Calculated properties

r²SCAN run on fluorite-type TmH₂ finished: frequency of the highest phonon mode = 1228 cm-1, phonon band center = 756 cm-1, first-moment Debye temperature = 1450 K, width of the widest forbidden frequency range between phonon bands = 805 cm-1, vibrational energy at 0 K = 140.6 meV atom⁻¹, isochoric specific heat capacity (298 K) = 0.187 J g⁻¹ K⁻¹
r²SCAN run on orthorhombic LaCN₂F [Cmcm, orthorhombic] finished: frequency of the highest phonon mode = 2216 cm-1, maximum longitudinal phonon frequency at the Gamma point = 2214 cm-1, phonon band center = 476 cm-1, first-moment Debye temperature = 913 K, width of the widest forbidden frequency range between phonon bands = 713 cm-1, vibrational energy at 0 K = 88.5 meV atom⁻¹
r2SCAN+U run on monoclinic copper manganese oxide (CuMnO₂) [C2/m, monoclinic] finished: frequency of the highest phonon mode = 710 cm-1, maximum longitudinal phonon frequency at the Gamma point = 705 cm-1, phonon band center = 339 cm-1, first-moment Debye temperature = 650 K, width of the widest forbidden frequency range between phonon bands = 0 cm-1, vibrational energy at 0 K = 63.0 meV atom⁻¹
r²SCAN run on rhombohedral bismuth cadmium oxide (BiCdO₃) [R3, rhombohedral] finished: frequency of the highest phonon mode = 580 cm-1, maximum longitudinal phonon frequency at the Gamma point = 580 cm-1, phonon band center = 263 cm-1, first-moment Debye temperature = 504 K, width of the widest forbidden frequency range between phonon bands = 17 cm-1, vibrational energy at 0 K = 48.9 meV atom⁻¹
r²SCAN run on AlV₂C MAX phase finished: frequency of the highest phonon mode = 726 cm-1, phonon band center = 377 cm-1, first-moment Debye temperature = 723 K, width of the widest forbidden frequency range between phonon bands = 243 cm-1, vibrational energy at 0 K = 70.1 meV atom⁻¹, isochoric specific heat capacity (298 K) = 0.534 J g⁻¹ K⁻¹ [measured: Debye temperature = 696 K (polycrystal, from elastic constants, ultrasonic speeds of sound)]
r2SCAN+U run on triclinic lithium chromium molybdenum oxide (LiCrMo₂O₈) [P1̄, triclinic] finished: frequency of the highest phonon mode = 1014 cm-1, maximum longitudinal phonon frequency at the Gamma point = 1009 cm-1, phonon band center = 400 cm-1, first-moment Debye temperature = 767 K, width of the widest forbidden frequency range between phonon bands = 82 cm-1, vibrational energy at 0 K = 74.4 meV atom⁻¹
r²SCAN run on orthorhombic ordered TiGe₀.₅Si₁.₅ [Pmmn, orthorhombic] finished: frequency of the highest phonon mode = 417 cm-1, phonon band center = 265 cm-1, first-moment Debye temperature = 507 K, width of the widest forbidden frequency range between phonon bands = 0 cm-1, vibrational energy at 0 K = 49.2 meV atom⁻¹, isochoric specific heat capacity (298 K) = 0.514 J g⁻¹ K⁻¹
r²SCAN run on rhombohedral lithium erbium sulfide (LiErS₂) [R3̄m, rhombohedral] finished: frequency of the highest phonon mode = 366 cm-1, maximum longitudinal phonon frequency at the Gamma point = 365 cm-1, phonon band center = 193 cm-1, first-moment Debye temperature = 370 K, width of the widest forbidden frequency range between phonon bands = 0 cm-1, vibrational energy at 0 K = 35.9 meV atom⁻¹
r²SCAN run on hexagonal Mg₂In intermetallic [P6̄2m, hexagonal] finished: frequency of the highest phonon mode = 246 cm-1, phonon band center = 147 cm-1, first-moment Debye temperature = 282 K, width of the widest forbidden frequency range between phonon bands = 8 cm-1, vibrational energy at 0 K = 27.3 meV atom⁻¹, isochoric specific heat capacity (298 K) = 0.436 J g⁻¹ K⁻¹
r2SCAN+U run on NdMn2O5 [Pbam] finished: frequency of the highest phonon mode = 704 cm-1, maximum longitudinal phonon frequency at the Gamma point = 691 cm-1, phonon band center = 380 cm-1, first-moment Debye temperature = 730 K, width of the widest forbidden frequency range between phonon bands = 0 cm-1, vibrational energy at 0 K = 70.7 meV atom⁻¹
r²SCAN run on pyrochlore Pt₂Tl₂O₇ finished: frequency of the highest phonon mode = 723 cm-1, phonon band center = 362 cm-1, first-moment Debye temperature = 694 K, width of the widest forbidden frequency range between phonon bands = 70 cm-1, vibrational energy at 0 K = 67.3 meV atom⁻¹, isochoric specific heat capacity (298 K) = 0.227 J g⁻¹ K⁻¹
r²SCAN run on orthorhombic HgAg₂SiS₄ [Pmn2₁, orthorhombic] finished: frequency of the highest phonon mode = 534 cm-1, maximum longitudinal phonon frequency at the Gamma point = 534 cm-1, phonon band center = 198 cm-1, first-moment Debye temperature = 380 K, width of the widest forbidden frequency range between phonon bands = 95 cm-1, vibrational energy at 0 K = 36.9 meV atom⁻¹
r²SCAN run on cristobalite-type BAsO₄ finished: frequency of the highest phonon mode = 1112 cm-1, maximum longitudinal phonon frequency at the Gamma point = 1112 cm-1, phonon band center = 559 cm-1, first-moment Debye temperature = 1072 K, width of the widest forbidden frequency range between phonon bands = 157 cm-1, vibrational energy at 0 K = 103.9 meV atom⁻¹
r²SCAN run on orthorhombic manganese thorium selenide (MnThSe₃) [Cmcm, orthorhombic] finished: frequency of the highest phonon mode = 254 cm-1, maximum longitudinal phonon frequency at the Gamma point = 254 cm-1, phonon band center = 126 cm-1, first-moment Debye temperature = 241 K, width of the widest forbidden frequency range between phonon bands = 8 cm-1, vibrational energy at 0 K = 23.3 meV atom⁻¹
r2SCAN+rVV10 run on orthorhombic CaCl₂·2H₂O [Pbcn, orthorhombic] finished: frequency of the highest phonon mode = 3660 cm-1, maximum longitudinal phonon frequency at the Gamma point = 3660 cm-1, phonon band center = 855 cm-1, first-moment Debye temperature = 1640 K, width of the widest forbidden frequency range between phonon bands = 1882 cm-1, vibrational energy at 0 K = 159.0 meV atom⁻¹
r²SCAN run on BaMgB2O5 [P21/c] finished: frequency of the highest phonon mode = 1464 cm-1, maximum longitudinal phonon frequency at the Gamma point = 1464 cm-1, phonon band center = 525 cm-1, first-moment Debye temperature = 1007 K, width of the widest forbidden frequency range between phonon bands = 148 cm-1, vibrational energy at 0 K = 97.6 meV atom⁻¹